First-principles data

compound  space group  case  method  result  experiment
NiCdZn2O4  Amm2  -  PET-OMat-S (machine-learned potential)  K0 103 GPa  -
CoNiB  Fmmm  at 16 GPa  LDA  computed Eg 0.0 eV  -
orthorhombic HfNb7C2N6  Pmm2, #25  (100) biaxial strain, ε = -3.6%  PBE  mean density of states in a window of roughly ±0.4 eV centred on EF 0.426 states/eV per atom; strain energy Es 71.57 meV/atom; mean in-plane stress σ∥ (positive = tensile) -30.40 GPa  -
monoclinic Na2CO3 (sodium carbonate)  C2/m, #12  (001) biaxial strain, ε = -1.2%  MACE-MPA-0 (machine-learned potential)  strain energy Es 1.213 meV/atom; mean in-plane stress σ∥ (positive = tensile) -1.345 GPa  -
rhombohedral AlBPSb  R3m, #160  -  rev-vdW-DF2  mean atomic volume 19 Å^3/atom  -
cubic WO3 (tungsten(VI) oxide)  Pm-3m, #221  (001) biaxial strain, ε = -1%  PBE  frequency of the lowest Γ-point optical mode (negative values denote imaginary frequencies) -301.3 1/cm  -
monoclinic HfZr2MoC2N2  Cm, #8  (001) biaxial strain, ε = +1.5%  MACE-MPA-0 (machine-learned potential)  mean atomic volume 12 Å^3/atom  -
orthorhombic Fe2TiO5 (ferric titanate)  Cmcm, #63  (100) biaxial strain, ε = +3%  CHGNet 0.3.0 (machine-learned potential)  mean atomic volume 12 Å^3/atom  unstrained Fe2TiO5 (Cmcm): volume 11.32 Å³/atom (diffraction)
monoclinic iridium platinum silicide (IrPtSi2)  P2_1/m, #11  -  revTPSS  mean density of states in a window of roughly ±0.2 eV centred on EF 0.133 states/eV per atom  -
LiV2O4 spinel  -  initial structure: Imma  PBEsol  mean density of states in a window of roughly ±0.4 eV centred on EF 0.674 states/eV per atom; spin polarization near the Fermi level 71.32 %; maximum spin magnetic moment on a single atom 1.226 μ_B  -
orthorhombic magnesium cadmium zinc oxide (MgCdZn2O4)  Amm2, #38  (001) biaxial strain, ε = +2.4%  PBEsol+D3(BJ)  orientationally averaged effective hole mass (harmonic average) 0.461 m_e  -
tetragonal lead tin titanium oxide (Pb2SnTiO6)  P4/mmm, #123  -  PBEsol  electron effective mass 0.28 m_e  -
monoclinic Ga5AlP4As2  Cm, #8  -  MACE-MPA-0 (machine-learned potential)  mean atomic volume 22 Å^3/atom  -
hexagonal cesium lithium oxide (CsLiO)  P6_3/mmc, #194  -  GW (G0W0@PBE)  computed Eg 3.2 eV  -
monoclinic gallium aluminum oxide (GaAl3O6)  Pm, #6  -  PBE  computed min. direct gap 2.930 eV  GaAl3O6 (alloy, R-3c): band gap 7.88 eV (film, XPS energy-loss onset)
rhombohedral hafnium titanium nitride (Hf3Ti3N4)  R32, #155  external pressure of 8 GPa  PET-OMat-S (machine-learned potential)  mean atomic volume 12 Å^3/atom  -